First-principles data

When delta2-molybdenum mononitride is calculated with GGA-PBE (remark: without LO-TO splitting), the highest-frequency Γ mode without LO–TO splitting is 605 cm^-1.
We ran GFN1-xTB (tight binding) on C4 Si3 Ta1 (P3m1) and found that its near-Fermi-level density of states (DOS, window half-width ≈ 0.2 eV) is 0.455 states/eV per atom, its Voigt–Reuss–Hill shear modulus is 77.31 GPa, its Hill-averaged Young's modulus is 202.7 GPa, its elastic constant C11 is 306.6 GPa, its elastic constant C12 is 127.1 GPa and its elastic constant C13 is 93.22 GPa.
When SnSi3 (R3m) (+0.5% uniaxial strain along [11-20]) is calculated with PET-OMAD-S (machine-learned potential), the strain energy is 0.148 meV/atom and the uniaxial tensile stress (negative in compression) is 0.436 GPa.
Measurements on OsAs2 (Pnnm) find a volume of 16.82 Å³/atom (diffraction). We ran WC on marcasite-type OsAs2 and found that its average volume per atom is 17.2 Å³/atom.
We ran optB88-vdW on N2 Ta1 V1 (P-6) (+1.8% shear strain between [1-100] and [11-20]) and found that its near-Fermi-level density of states (DOS, window half-width ≈ 0.4 eV) is 0.229 states/eV per atom.
We ran SevenNet-l3i5 (machine-learned potential) on Ca6 Ge1 O2 Si1 (Imm2) and found that its enthalpy of formation is -1.52 eV per atom.
When Ga2 Se1 Te1 (R3m) is calculated with r²SCAN+D3(BJ) (remark: doubtful: it includes the strain energy of another functional's geometry), the enthalpy of formation is -0.52 eV per atom.
When CdZnSn2O6 (R3) is calculated with PBE+D3(BJ), the mh* (harmonic average over directions) is 2.671 m_0.
We ran HSE on a sheet of AlGaMgS4 (remark: doubtful) and found that its work function is 7.68 eV.
When BiGeSbTe4 (I-4m2) is calculated with PET-OMAD-S (machine-learned potential), the enthalpy of formation is -0.03 eV per atom.
When Al1 As1 In1 Sb1 (Pmm2) is calculated with GGA-PBE, the average volume per atom is 29.4 Å³/atom.
Measurements on MnZn3 (α) find an ordered moment of 2.5 μB (for Mn, neutron diffraction). When L12 MnZn3 (Pm-3m) is calculated with GGA-PBE (remark: not the ground state), the near-Fermi-level density of states (DOS, window half-width ≈ 0.2 eV) is 0.577 states/eV per atom, the average vF is 5.063 10⁵ m/s, the DOS spin polarization near EF is -30.75 % and the maximum local spin moment is 2.897 μ_B.
When 1T-tin disulfide (-0.8% biaxial strain in the (0001) plane) is calculated with LDA, the average volume per atom is 21.4 Å³/atom.
We ran GGA-PBEsol on baddeleyite-type hafnium oxide (-1% biaxial strain in the (100) plane) (remark: doubtful) and found that its mh* (harmonic average over directions) is 2.463 m_0.
When ZrSi4C2Ge3 (R3m) is calculated with rev-vdW-DF2, the average volume per atom is 16.4 Å³/atom.
When Mo3 W1 (P4/mmm) is calculated with GGA-PBEsol, the lattice parameter along the a axis is 3.134 Å, the c-axis length is 6.275 Å, the crystal density is 12.71 g/cm^3, the avg. NN distance rNN is 2.714 Å, the shortest W–neighbor distance in the first coordination shell is 2.718 Å and the longest W–X distance (X = first-shell neighbor) is 2.718 Å.
When Al1 Co2 Ir1 (P4/mmm) is calculated with GGA-PBEsol, the bulk modulus K is 243 GPa.
When Ga5 In1 N6 (Cm) (+1% biaxial strain in the (001) plane) is calculated with GFN1-xTB (tight binding), the average volume per atom is 13.7 Å³/atom.
We ran GGA-PBEsol on TaMoN (I-4m2) (remark: doubtful) and found that its near-Fermi-level density of states (DOS, window half-width ≈ 0.2 eV) is 0.292 states/eV per atom.
When unstrained BN (hexagonal, AA' stacking, P63/mmc) is measured, the highest zone-centre phonon is 1366 cm⁻¹ (Raman spectroscopy). When BN (boron nitride) (Fmm2) (-0.75% biaxial strain in the (010) plane) is calculated with GFN1-xTB (tight binding) (remark: without LO-TO splitting), the highest-frequency Γ mode without LO–TO splitting is 1301 cm^-1.
When Al4 As3 P1 (Amm2) is calculated with GGA-PBE, the bulk modulus K is 71 GPa.
When VW2N3 (R32) (R32 order with 58% unlike pairs) is calculated with PET-OMAD-S (machine-learned potential), the enthalpy of formation is -0.74 eV per atom.
We ran rev-vdW-DF2 on Mo2 S1 Te3 (P-3m1) (-1.5% biaxial strain in the (0001) plane) and found that its average volume per atom is 22.8 Å³/atom.
We ran PET-MAD-S 1.6 (machine-learned potential) on Mg1 O6 Ti2 Zn1 (R3) (+1% biaxial strain in the (0001) plane) and found that its average volume per atom is 10.4 Å³/atom.
When Ni3 Pd2 Pt1 Si3 (Amm2) (+1.12% shear strain between [010] and [001]) is calculated with GGA-PBE, the avg. NN distance rNN is 2.372 Å, the shortest Pd–neighbor distance in the first coordination shell is 2.446 Å and the longest Pd–X distance (X = first-shell neighbor) is 2.784 Å.
When HfWMo2N4 (P2/m) (+4.5% shear strain between [010] and [100]) is calculated with LAK, the near-Fermi-level density of states (DOS, window half-width ≈ 0.2 eV) is 0.430 states/eV per atom.
When Sn2Pb3Si3 (P3m1) is calculated with RPBE (remark: doubtful), the near-Fermi-level density of states (DOS, window half-width ≈ 0.2 eV) is 0.325 states/eV per atom.
When O8 P2 Te1 (Pnnm) is calculated with GGA-PBE, the longest O–X distance (X = first-shell neighbor) is 1.612 Å.
When B3 C1 Os2 (Pmn21) (at 12 GPa) is calculated with r²SCAN, the near-Fermi-level density of states (DOS, window half-width ≈ 0.4 eV) is 0.341 states/eV per atom.
We ran PBE+D3(BJ) on Bi2 In1 S6 Sb1 (R3m) and found that its mh* (harmonic average over directions) is 0.634 m_0.
We ran LDA on C3 Ti4 (R-3m) (+3% biaxial strain in the (10-10) plane) and found that its near-Fermi-level density of states (DOS, window half-width ≈ 0.2 eV) is 0.719 states/eV per atom.
When Mg2 S5 Zn3 (R3m) is calculated with GGA-PBEsol, the computed bandgap is 2.28 eV.